{"compound": "KLiPa2S5", "space_group": "I4/mcm, tetragonal", "method": "DFT (r2SCAN)", "average Bader charge of K [e]": 0.84, "average Bader charge of Li [e]": 0.88, "average Bader charge of Pa [e]": 2.18, "average Bader charge of S [e]": -1.21}
{"compound": "Tl3AlS3", "space_group": "P21/c, monoclinic", "method": "r2SCAN+rVV10", "average Bader volume of Tl [Å^3]": 29.7, "average Bader volume of Al [Å^3]": 5.1, "average Bader volume of S [Å^3]": 30.7}
{"compound": "Cs2LiPuCl6", "space_group": "Fm-3m, cubic", "method": "r2SCAN+rVV10 shifted to the HSE06 gap", "photon energy at which the direct absorption coefficient reaches 10 μm⁻¹ [eV]": 6.19, "direct contribution to the absorption coefficient at 589 nm [per μm]": 0.00, "ideal PCE at 0.5 μm absorber thickness (direct transitions only) [%]": 0.0}
{"compound": "Tm2NiSn6", "space_group": "Cmmm", "method": "DFT (r2SCAN)", "average Bader volume of Tm [Å^3]": 17.3, "average Bader volume of Ni [Å^3]": 15.0, "average Bader volume of Sn [Å^3]": 27.1}
{"compound": "Ca3NiSn3", "space_group": "C2/m, monoclinic", "system": "119Sn nuclear gamma resonance (NGR) spectrum", "method": "DFT (r2SCAN)", "average Mössbauer isomer shift (IS) referenced to CaSnO3 or SnO2 [mm/s]": 1.93}
{"compound": "Ca2MnPt4Ga3", "space_group": "P-4m2", "method": "DFT (r2SCAN)", "fractional change in magnetic moment per fractional change in volume": 0.30, "bulk modulus [GPa]": 114}
{"compound": "Tl2SrO4", "space_group": "Pnma, orthorhombic", "method": "DFT (r2SCAN)", "average volume per atom [Å³/atom]": 14.5, "experiment": "volume 14.30 Å³/atom (diffraction)"}
{"compound": "TlI3", "space_group": "R-3m, rhombohedral", "method": "r2SCAN+rVV10", "in-plane (ab) electron effective mass [m0]": 0.97, "me* along c [m0]": 0.15}
{"compound": "Ni3Cu4Zn", "space_group": "C2/m, monoclinic", "method": "DFT (r2SCAN)", "formation energy [eV per atom]": -0.02}
{"compound": "SrC2O4·H2O", "space_group": "P-1", "method": "DFT (r2SCAN)", "formation energy [eV per atom]": -1.69}
{"compound": "RbKOsF6", "space_group": "P312", "method": "DFT (r2SCAN)", "Os-projected spin moment magnitude from a calculation with spin-orbit coupling [Bohr magnetons]": 0.96, "spin contribution to the total magnetic moment with SOC [μB per formula unit]": 1.88}
{"compound": "BaMnF4", "space_group": "I41/amd, tetragonal", "method": "r2SCAN+U", "n-type DOS effective mass [m0]": 0.65, "CB effective density of states at room temperature [per cm³]": 1.3e+19, "energy offset of the next same-spin conduction band [eV]": 1.77, "hole effective mass mh* [m0]": 10, "valence band DOS mass [m0]": 27, "effective density of states for holes at room temperature [per cm³]": 3.5e+21}
{"compound": "K3Tl3RuO8", "space_group": "C2/m", "method": "DFT (r2SCAN)", "Tl 6s projected DOS at the Fermi level (states/eV per Tl atom)": 0.072, "Tl 6p projected DOS at the Fermi level (states/eV per Tl atom)": 0.014, "Ru 4d projected DOS at the Fermi level (states/eV per Ru atom)": 0.82, "O 2p projected DOS at the Fermi level (states/eV per O atom)": 0.056}
{"compound": "Na3AlAs2", "space_group": "Ibam, orthorhombic", "method": "DFT (r2SCAN)", "n-type DOS effective mass [m0]": 0.18, "CB effective density of states at room temperature [per cm³]": 2e+18, "splitting between the lowest and second-lowest conduction bands [eV]": 0.34, "hole effective mass mh* [m0]": 1.3, "valence band DOS mass [m0]": 4.2, "effective density of states for holes at room temperature [per cm³]": 2.2e+20}
{"compound": "La2Cu2SnSi", "space_group": "P-6m2, hexagonal", "method": "DFT (r2SCAN)", "La 5d projected DOS at the Fermi level (states/eV per La atom)": 0.74, "La 4f projected DOS at the Fermi level (states/eV per La atom)": 0.035, "Cu 3d projected DOS at the Fermi level (states/eV per Cu atom)": 0.065, "Sn 5s projected DOS at the Fermi level (states/eV per Sn atom)": 0.004, "Sn 5p projected DOS at the Fermi level (states/eV per Sn atom)": 0.19, "Si 3p projected DOS at the Fermi level (states/eV per Si atom)": 0.14}
{"compound": "Mn3Zr3S8", "space_group": "R-3m, rhombohedral", "method": "DFT (r2SCAN)", "bulk modulus B [GPa]": 78}